Calculated properties

| compound | symmetry | case | functional | result | lab value |
|---|---|---|---|---|---|
| BiInIr | F-43m | - | LDA | lattice parameter a 6.449 Å | - |
| CdO4SiZn | I212121 | - | PBEsol | lattice parameter a 6.705 Å; length of lattice vector b 7.026 Å; c 7.418 Å; crystal density 5.129 g cm⁻³; mean distance to the closest neighbouring atom 1.768 Å; mean nearest-neighbour (NN) distance of cadmium for a coordination number of 4 2.169 Å | - |
| As2Se3 | C2/m | - | PBE+D3(BJ) | lattice parameter a 13.21 Å; length of lattice vector b 3.746 Å; c 9.258 Å; crystal density 5.640 g cm⁻³; mean distance to the closest neighbouring atom 2.537 Å; lattice parameter β (conventional cell) 96.07 degrees | a = 13.37, b = 3.73, c = 9.31 Å (powder, diffraction, on the paper's own axes); As2Se3 (amorphous, glass): density 4.64 g/cm³ |
| MoSSe | P-3m1 | Sb-on-Se substitution (site 1 of 2), 25% Sb substitution | r²SCAN+D3(BJ) | lattice parameter a 3.215 Å; c 26.08 Å; average distance from the dopant site to its 3 nearest neighbors 2.860 Å; volumetric strain based on volume per atom 1.790 % | - |
| BaPtP | P213 | Te substituting for P, 1 in 8 | PBE | lattice parameter a 6.675 Å; average distance from the dopant site to its 3 nearest neighbors 2.743 Å; volumetric strain based on volume per atom 3.649 % | - |
| Cl6CuLi5 | P3m1 | - | PBE | lattice parameter a 3.917 Å; c 18.91 Å | - |
| AgAl | P2/m | Pd-on-Ag substitution (next to 10 Ag and 2 Al), site fraction 1/16 | PBE | lattice parameter a 5.060 Å; length of lattice vector b 2.951 Å; c 9.211 Å; average distance from the dopant site to its 12 nearest neighbors 2.879 Å; volumetric strain based on volume per atom -0.607 % | - |
| Ga2In2S3Se | P3m1 | Cl-on-S substitution (site 3 of 3), site fraction 1/12 | PBE+D3(BJ) | lattice parameter a 3.774 Å; c 16.02 Å; average distance from the dopant site to its 3 nearest neighbors 2.682 Å; volumetric strain based on volume per atom 0.187 % | - |
| O5Ta2 | Cmmm | N-on-O substitution (site 1 of 3), site fraction 1/20 | PBE | lattice parameter a 3.868 Å; length of lattice vector b 13.15 Å; c 3.889 Å; average distance from the dopant site to its 2 nearest neighbors 1.997 Å; volumetric strain based on volume per atom 0.148 % | - |
| FeHfSi | Pnma | - | PBEsol | lattice parameter a 6.295 Å; length of lattice vector b 3.947 Å; c 6.815 Å; crystal density 10.29 g cm⁻³; mean distance to the closest neighbouring atom 2.436 Å; shortest interatomic contact 2.310 Å | a = 6.325 Å (Guinier powder X-ray diffraction, on the paper's own axes) |
| Al2Ga2InN5 | R3m | - | r2SCAN | lattice parameter a 3.210 Å; c 39.72 Å | - |
| InO3Sc | C2/m | - | PBE | lattice parameter a 11.96 Å; length of lattice vector b 3.242 Å; c 6.930 Å; crystal density 5.348 g cm⁻³; mean distance to the closest neighbouring atom 2.066 Å; lattice parameter β (conventional cell) 106.3 degrees | - |
| tetragonal F2Zn | - | - | PBE | lattice parameter a 4.803 Å; c 3.185 Å; crystal density 4.673 g cm⁻³; mean distance to the closest neighbouring atom 2.067 Å; shortest interatomic contact 2.067 Å | a = 4.703, c = 3.133 Å (tetragonal), density 4.9 g/cm³ (tetragonal) |
| La2Sb | I4/mmm | Pb-on-Sb substitution, site fraction 1/10 | r2SCAN | lattice parameter a 4.668 Å; c 18.29 Å; average distance from the dopant site to its 9 nearest neighbors 3.432 Å; volumetric strain based on volume per atom 0.539 % | - |
| VNiP | F-43m | - | PBEsol | lattice parameter a 5.380 Å; crystal density 5.999 g cm⁻³; mean distance to the closest neighbouring atom 2.329 Å; shortest interatomic contact 2.329 Å | - |
| C6Nb3Sr | R3m | - | PBE | lattice parameter a 11.45 Å; c 3.374 Å; crystal density 5.699 g cm⁻³; mean distance to the closest neighbouring atom 1.727 Å; mean nearest-neighbour (NN) distance of niobium for a coordination number of 6 2.257 Å | - |
| RuFeNiAl | F-43m | Pt substituting for Ru, 1 in 8 | PBE | lattice parameter a 5.892 Å; average distance from the dopant site to its 8 nearest neighbors 2.573 Å; volumetric strain based on volume per atom 0.565 % | - |
| Al3Pt5 | Pbam | Zn-on-Al substitution (next to 4 Al and 8 Pt), site fraction 1/12 | PBEsol | lattice parameter a 5.410 Å; length of lattice vector b 10.75 Å; c 3.949 Å; average distance from the dopant site to its 12 nearest neighbors 2.732 Å; volumetric strain based on volume per atom -0.160 % | - |
| WZ AlAs | - | Sn-on-As substitution, site fraction 1/18 | PBE | lattice parameter a 4.059 Å; c 6.716 Å; average distance from the dopant site to its 4 nearest neighbors 2.632 Å; volumetric strain based on volume per atom 1.566 % | - |
| Al6NiPt3 | P3m1 | Au-on-Pt substitution (site 2 of 3), site fraction 1/9 | PBEsol | lattice parameter a 4.169 Å; c 10.25 Å; average distance from the dopant site to its 11 nearest neighbors 2.743 Å; volumetric strain based on volume per atom 0.698 % | - |
| ordered InP0.25As0.75 | Cm | Si-on-As substitution (site 4 of 4), 16.7% Si substitution | r2SCAN | lattice parameter a 14.75 Å; length of lattice vector b 8.560 Å; c 7.427 Å; average distance from the dopant site to its 4 nearest neighbors 2.580 Å; volumetric strain based on volume per atom -0.388 % | - |
| CoCuInSb | Pmn21 | - | PBE | lattice parameter a 3.988 Å; length of lattice vector b 5.101 Å; c 7.127 Å | - |
| N3Nb2Ta | P-6m2 | - | PBEsol | lattice parameter a 2.931 Å; c 8.588 Å | - |
| FLi2 | P-3m1 | B-on-F substitution, site fraction 1/9 | PBE | lattice parameter a 2.913 Å; c 5.056 Å; average distance from the dopant site to its 6 nearest neighbors 2.196 Å; volumetric strain based on volume per atom 1.864 % | - |